First-principles data

LDA gives CCd$_{2}$LaOs$_{2}$ [P4/mmm, #123] (remark: without LO-TO splitting) a top zone-centre optical mode of 478 cm⁻¹. PET-OMat-S (machine-learned potential) gives BiInTe [Pnma, #62] (remark: doubtful: it relaxed to a cell whose proportions differ from the given one's by over 8%; without LO-TO splitting) a top zone-centre optical mode of 166 cm⁻¹. MACE-MPA-0 (machine-learned potential) predicts that Ba$_{3}$PSb$_{2}$ [P$\bar{6}$2m, #189] (remark: without LO-TO splitting) has a top zone-centre optical mode of 305 cm⁻¹. As measured, Mg2S4Sn (Pnma) has a highest zone-centre phonon of 400 cm⁻¹ (Raman). MACE-MPA-0 (machine-learned potential) predicts that Mg$_{2}$S$_{4}$Sn [Fd$\bar{3}$m, #227] (remark: without LO-TO splitting) has a top zone-centre optical mode of 334 cm⁻¹. Experimentally, unstrained GaInP2 (alloy, F-43m) has a highest zone-centre phonon of 372 cm⁻¹ (infrared transmission). PBEsol predicts that CuAu-type GaInP$_{2}$ (under biaxial strain of +2.4% in the (001) plane, other dimensions fixed) (remark: without LO-TO splitting) has a top zone-centre optical mode of 316 cm⁻¹. N12 gives SbScY [I4/mmm, #139] (remark: without LO-TO splitting) a top zone-centre optical mode of 263 cm⁻¹. HSE06 gives Fe$_{2}$MnNi [Fm$\bar{3}$m, #225] (remark: without LO-TO splitting) a top zone-centre optical mode of 218 cm⁻¹. rVV10 predicts that C$_{8}$H$_{6}$BrN$_{3}$O$_{2}$ [P$\bar{1}$, #2] (pressurized to 4 GPa) (remark: without LO-TO splitting) has a top zone-centre optical mode of 3129 cm⁻¹. Stillinger-Weber (force field) gives Cd$_{4}$Hg$_{4}$Se$_{7}$Te [Pmm2, #25] (remark: without LO-TO splitting) a top zone-centre optical mode of 241 cm⁻¹. MACE-MPA-0 (machine-learned potential) gives ScTlS2 [R-3m] (remark: without LO-TO splitting) a top zone-centre optical mode of 292 cm⁻¹. r2SCAN gives Mn₂Ta₂CSi₂ [I4/mmm, No. 139] (remark: doubtful; without LO-TO splitting) a top zone-centre optical mode of 785 cm⁻¹. rigid-ion Morse (force field) predicts that GeO$_{5}$TiZn [C2/c, #15] (remark: without LO-TO splitting) has a top zone-centre optical mode of 913 cm⁻¹.